{"formula": "monoclinic Cs2KU2Si4O14", "sg": "P2/m, no. 10", "xc": "HSE", "calculated least direct gap [eV]": 3.08}
{"formula": "tetragonal rubidium tetrafluoroaurate", "sg": "I4/mcm, no. 140", "xc": "HSE", "calculated least direct gap [eV]": 4.73, "calculated band gap with spin-orbit coupling [eV]": 4.61, "calculated least direct gap with spin-orbit coupling [eV]": 4.61}
{"formula": "tetragonal Rb4Cd3Cl10", "sg": "I4/mmm, no. 139", "xc": "r2SCAN+rVV10", "calculated least direct gap [eV]": 3.55}
{"formula": "rhombohedral YBiO3", "sg": "R3c, no. 161", "xc": "HSE", "calculated least direct gap [eV]": 4.53, "calculated band gap with spin-orbit coupling [eV]": 3.85, "calculated least direct gap with spin-orbit coupling [eV]": 3.99, "experiment": "YBiO3 (defective fluorite-type cubic, Fm-3m): smallest direct gap = 3.6 eV (film, spectroscopic ellipsometry and optical transmission)"}